DFT-PBEsol gives SnGe2O6 (C222) an atomic volume of 18.3 Å3/atom.

DFT-PBE gives Ti3V3Al2C4 (P3m1) an atomic volume of 11.9 Å3/atom.

AM05 predicts that YAlO3 (R-3) (at 8 GPa) has an atomic volume of 10.8 Å3/atom. In the lab, YAlO3 (P63/mmc) at ambient pressure shows a volume of 12.34 Å³/atom (diffraction).

DFT-PBEsol gives ZrSiC2 (P3m1) an atomic volume of 13.2 Å3/atom.

DFT-PBEsol predicts that Sn6SSe3Te2 (C2/m) (-1.2% biaxial strain in the (001) plane) has an atomic volume of 27.1 Å3/atom.

PET-OMAD-S (machine-learned potential) gives MoSi2-type AlAu2 (I4/mmm) an atomic volume of 16.1 Å3/atom.

DFT-r2SCAN gives GeSi2 (Imm2) an atomic volume of 20.9 Å3/atom.

MACE-MPA-0 (machine-learned potential) predicts that ordered Cd0.5Zn0.5O (Pmn2_1) has an atomic volume of 14.4 Å3/atom.